According to PBE, antifluorite Be2B (remark: without LO-TO splitting) has a highest optical phonon frequency at Γ of 690 cm⁻¹. According to PBEsol, β-AlNi has a volume of 12 Å3/atom. In the lab, AlNi (Pm-3m) shows a volume of 11.96 Å³/atom (diffraction). At the PBEsol level, C15 HfW2 [Fd-3m] shows an electronic density of states near the Fermi level (within about 0.2 eV) of 0.436 states/eV per atom, a Drude plasma energy ħω_p averaged over directions of 4.736 eV and a (ρλ)_avg over directions of 14.63 10⁻¹⁶ Ω m². According to r2SCAN, anti-CdI2-type Ta2C (-3.6% biaxial strain in the (0001) plane) has a volume of 13 Å3/atom. In experiments on unstrained Ta2C (P-3m1), the volume is 13.77 Å³/atom (293 K, diffraction). At the AM05 level, zincblende GaAs [No. 216] (at 3 GPa) shows a theoretical bandgap of 0.8 eV. When GaAs (zincblende, F-43m) at ambient pressure is measured, the band gap is 1.43 eV. According to HSE06@PBE, MgS [F-43m] has a theoretical bandgap of 4.5 eV. According to LDA, defect chalcopyrite ZnGa2S4 has an effective mass of electrons of 0.21 m0. According to PBEsol, C2 Hf2 N1 Ta1 [No. 164] has an a-axis lattice constant of 3.198 Å, a c of 7.800 Å, a theoretical density of 13.84 g/cm3 and an average nearest-neighbor distance of 2.250 Å. At the PBE+D3 level, rocksalt NaF [No. 225] shows a theoretical direct band gap of 6.206 eV. In the lab, it shows a band gap of 11.6 eV (NaCl structure). At the PBEsol level, Na1 Nb1 Se2 [No. 194] shows a volume of 20 Å3/atom. Experiment gives Na1 Nb1 Se2 (P63/mmc) a volume of 20.10 Å³/atom (diffraction). At the r²SCANh level, Hf1 O2 [No. 154] shows a theoretical bandgap of 5.8 eV. As measured, Hf1 O2 (phase not stated) has a band gap of 5.65 eV (300 K). At the PBEsol level, AlB2-type NbB2 [P6/mmm] (+2% uniaxial strain along [11-20]) (remark: without LO-TO splitting) shows a highest optical phonon frequency at Γ of 802 cm⁻¹. According to PBEsol, rock-salt PbSe [Fm-3m] has a bulk modulus B of 54 GPa. Experimentally, it has a bulk modulus of 50 GPa. At the PBEsol level, Na1 O2 Tl1 [No. 166] (-3% biaxial strain in the (0001) plane, other dimensions held) shows an average nearest-neighbor distance of 2.305 Å, a distance from sodium to the closest atom in its first coordination shell of 2.392 Å and a d_max from Na to its first coordination shell of 2.392 Å. According to LDA, Cu1 Lu1 S2 [No. 156] has a formation energy per atom of -1.5 eV/atom. According to PBEsol, cubic TaC has an a-axis lattice constant of 4.444 Å, a theoretical density of 14.61 g/cm3 and an average nearest-neighbor distance of 2.222 Å. Experimentally, TaC (Fm-3m) has a = 4.451 Å (B1) and a density of 14.5 g/cm³ (cubic, 293 K).